First-principles data

W$_{2}$N (P6$_{3}$/mmc); PBEsol+SOC; ρ (I ∥ a) at 300 K: 22 uOhm cm; electrical resistivity along the c axis at 300 K: 28 uOhm cm; vs experiment: W2N (β, Fm-3m): resistivity = 71 μΩ cm (298 K)
CaZnSn (P6$_{3}$mc); PBEsol+SOC; ρ (I ∥ a) at 300 K: 22 uOhm cm; electrical resistivity along the c axis at 300 K: 51 uOhm cm
TiP-type ZrAs (P6$_{3}$/mmc); r²SCAN; ρ (I ∥ a) at 300 K: 32 uOhm cm; electrical resistivity along the c axis at 300 K: 53 uOhm cm; vs experiment: resistivity = 393 μΩ cm (powder, 300 K, four-lead)
Nb$_{4}$Co$_{4}$Si$_{7}$ (I4/mmm); r²SCAN; ρ (I ∥ a) at 300 K: 77 uOhm cm; electrical resistivity along the c axis at 300 K: 49 uOhm cm
Ni$_{9}$Ge$_{2}$S$_{2}$ (I$\bar{4}$m2); r²SCAN; ρ (I ∥ a) at 300 K: 42 uOhm cm; electrical resistivity along the c axis at 300 K: 180 uOhm cm
Sc4As3Se (Cmmm); r²SCAN; ρ (I ∥ a) at 300 K: 17 uOhm cm; electrical resistivity along the b axis at 300 K: 16 uOhm cm; electrical resistivity along the c axis at 300 K: 17 uOhm cm
MnRh4Zn3 (Pmmm); PBEsol; ρ (I ∥ a) at 300 K: 9.6 uOhm cm; electrical resistivity along the b axis at 300 K: 13 uOhm cm; electrical resistivity along the c axis at 300 K: 19 uOhm cm
La$_{3}$Ir$_{2}$B$_{2}$N$_{3}$ (I4/mmm); PBEsol+SOC; ρ (I ∥ a) at 300 K: 37 uOhm cm; electrical resistivity along the c axis at 300 K: 81 uOhm cm
Fe4Ni5 (I4/mmm); PBEsol; ρ (I ∥ a) at 300 K: 2.6 uOhm cm; electrical resistivity along the c axis at 300 K: 2.7 uOhm cm
PdPt$_{2}$Sn$_{4}$ (R$\bar{3}$m); r²SCAN; ρ (I ∥ a) at 300 K: 9.1 uOhm cm; electrical resistivity along the c axis at 300 K: 25 uOhm cm
Hf$_{2}$GaSb$_{3}$ (P$\bar{4}$m2); PBEsol+SOC; ρ (I ∥ a) at 300 K: 25 uOhm cm; electrical resistivity along the c axis at 300 K: 100 uOhm cm
HfCuGe (I4/mmm); PBEsol+SOC; ρ (I ∥ a) at 300 K: 12 uOhm cm; electrical resistivity along the c axis at 300 K: 14 uOhm cm
Li$_{2}$Sm$_{2}$Ge$_{3}$ (Cmcm); r²SCAN; ρ (I ∥ a) at 300 K: 51 uOhm cm; electrical resistivity along the b axis at 300 K: 140 uOhm cm; electrical resistivity along the c axis at 300 K: 55 uOhm cm
D8m Mo$_{5}$Si$_{3}$; r²SCAN; ρ (I ∥ a) at 300 K: 42 uOhm cm; electrical resistivity along the c axis at 300 K: 50 uOhm cm; vs experiment: resistivity = 45.9 μΩ cm (298 K), resistivity = 45.9 μΩ cm (tetragonal T1)
LaOs$_{2}$Si$_{2}$ (I4/mmm); r²SCAN; ρ (I ∥ a) at 300 K: 28 uOhm cm; electrical resistivity along the c axis at 300 K: 11 uOhm cm
PrRhGe$_{3}$ (I4mm); r²SCAN; ρ (I ∥ a) at 300 K: 26 uOhm cm; electrical resistivity along the c axis at 300 K: 28 uOhm cm
VMnPd6 (P4/mmm); PBEsol; ρ (I ∥ a) at 300 K: 21 uOhm cm; electrical resistivity along the c axis at 300 K: 69 uOhm cm
TaGa$_{3}$ (I4/mmm); PBEsol+SOC; ρ (I ∥ a) at 300 K: 34 uOhm cm; electrical resistivity along the c axis at 300 K: 50 uOhm cm
NiPt (I4$_{1}$/amd); PBEsol; ρ (I ∥ a) at 300 K: 5.8 uOhm cm; electrical resistivity along the c axis at 300 K: 7.7 uOhm cm
Zr$_{4}$GaN$_{2}$ (Cmcm); r²SCAN; ρ (I ∥ a) at 300 K: 20 uOhm cm; electrical resistivity along the b axis at 300 K: 68 uOhm cm; electrical resistivity along the c axis at 300 K: 66 uOhm cm
CaRh$_{6}$As$_{4}$ (P$\bar{6}$m2); r²SCAN; ρ (I ∥ a) at 300 K: 62 uOhm cm; electrical resistivity along the c axis at 300 K: 66 uOhm cm
CaPdIn$_{2}$ (Cmcm); r²SCAN; ρ (I ∥ a) at 300 K: 17 uOhm cm; electrical resistivity along the b axis at 300 K: 22 uOhm cm; electrical resistivity along the c axis at 300 K: 12 uOhm cm
Mn$_{3}$Al$_{2}$Ge (Cmmm); PBEsol; ρ (I ∥ a) at 300 K: 54 uOhm cm; electrical resistivity along the b axis at 300 K: 44 uOhm cm; electrical resistivity along the c axis at 300 K: 33 uOhm cm
NbSn2 (Fddd); r²SCAN; ρ (I ∥ a) at 300 K: 130 uOhm cm; electrical resistivity along the b axis at 300 K: 110 uOhm cm; electrical resistivity along the c axis at 300 K: 170 uOhm cm
CaBe2Ge2-type LaIr$_{2}$Si$_{2}$; r²SCAN; ρ (I ∥ a) at 300 K: 36 uOhm cm; electrical resistivity along the c axis at 300 K: 140 uOhm cm
BaRu$_{2}$Ge$_{2}$ (Fddd); r²SCAN; ρ (I ∥ a) at 300 K: 64 uOhm cm; electrical resistivity along the b axis at 300 K: 50 uOhm cm; electrical resistivity along the c axis at 300 K: 140 uOhm cm
ZrTe$_{4}$ (P4/mcc); PBEsol+SOC; ρ (I ∥ a) at 300 K: 72 uOhm cm; electrical resistivity along the c axis at 300 K: 59 uOhm cm
ordered Ba$_{0.5}$Sr$_{0.5}$AlGe (P$\bar{3}$m1); r²SCAN; ρ (I ∥ a) at 300 K: 93 uOhm cm; electrical resistivity along the c axis at 300 K: 260 uOhm cm
YCuSi (P6$_{3}$/mmc); r²SCAN; ρ (I ∥ a) at 300 K: 36 uOhm cm; electrical resistivity along the c axis at 300 K: 93 uOhm cm
SnTa$_{3}$S$_{6}$ (P6$_{3}$/mcm); PBEsol+SOC; ρ (I ∥ a) at 300 K: 38 uOhm cm; electrical resistivity along the c axis at 300 K: 840 uOhm cm
ZrB (R$\bar{3}$m); r²SCAN; ρ (I ∥ a) at 300 K: 13 uOhm cm; electrical resistivity along the c axis at 300 K: 54 uOhm cm; vs experiment: ZrB (fcc, Fm-3m): resistivity = 30 μΩ cm
LaPdHg (P$\bar{6}$2m); r²SCAN; ρ (I ∥ a) at 300 K: 66 uOhm cm; electrical resistivity along the c axis at 300 K: 34 uOhm cm